First-principles data

With r2SCAN meta-GGA, we obtain for ordered InP$_{0.25}$As$_{0.75}$ (No. 8) a formation energy from the elements of -0.38 eV per atom.
Calculations on Bi2 S1 Se1 Te1 (No. 160) with DFT-LDA (remark: doubtful: it includes the strain energy of another functional's geometry) yield a formation energy from the elements of -0.35 eV per atom.
With optB88-vdW, we obtain for S2 Se4 Sn3 (No. 8) (remark: doubtful: it includes the strain energy of another functional's geometry) a formation energy from the elements of -0.40 eV per atom.
With DFT (PBEsol), we obtain for Cs3P2Br9 (P-3m1) a formation energy from the elements of -1.17 eV per atom.
With r2SCAN meta-GGA, we obtain for ordered Hf$_{0.5}$Ti$_{0.5}$O$_2$ (No. 12) (remark: doubtful: it includes the strain energy of another functional's geometry) a formation energy from the elements of -3.51 eV per atom. As measured, HfTiO4 (orthorhombic alpha-PbO2 type, disordered, Pbcn) has a formation enthalpy of -2034 kJ/mol, or -3.513 eV/atom (powder, 298 K, oxide-melt solution calorimetry with tabulated oxide enthalpies).
With DFT (PBE), we obtain for Ga1 N3 Sc2 (No. 164) a formation energy from the elements of -1.25 eV per atom.
With DFT (PBE), we obtain for Ge1 Hf1 O4 (No. 11) a formation energy from the elements of -2.49 eV per atom.
Calculations on a two-dimensional structure of ordered PtPdSe$_2$Te$_{1.5}$S$_{0.5}$ with PET-OMAD-S (machine-learned potential) yield a formation energy from the elements of -0.19 eV per atom.
With DFT (PBEsol), we obtain for AgI (Fm-3m) a formation energy from the elements of -0.30 eV per atom. Measurements on AgI (phase not stated) find a formation enthalpy of -62.3 kJ/mol, or -0.323 eV/atom (298 K).
With DFT (PBEsol), we obtain for Hf1 O4 Sn1 (No. 51) a formation energy from the elements of -2.42 eV per atom.
Calculations on C1 Ge2 Si1 (No. 160) with DFT (PBE) (remark: doubtful: it includes the strain energy of another functional's geometry) yield a formation energy from the elements of 0.56 eV per atom.
With TPSS, we obtain for O9 Sn1 Sr3 Zr2 (No. 65) (remark: doubtful: it includes the strain energy of another functional's geometry) a formation energy from the elements of -2.99 eV per atom.
Calculations on ordered PdTe$_{1.25}$Se$_{0.75}$ (No. 156) with DFT (PBEsol) yield a formation energy from the elements of -0.35 eV per atom.
With r2SCAN+SOC, we obtain for Cl1 Cs2 F5 Pt1 (No. 107) a formation energy from the elements of -2.25 eV per atom.
With WC, we obtain for ordered Mg$_{0.2}$Zn$_{0.8}$O (No. 8) (remark: doubtful: it includes the strain energy of another functional's geometry) a formation energy from the elements of -1.78 eV per atom.
Calculations on Al1 In2 P1 Sb2 (No. 8) with DFT (PBEsol) yield a formation energy from the elements of -0.15 eV per atom.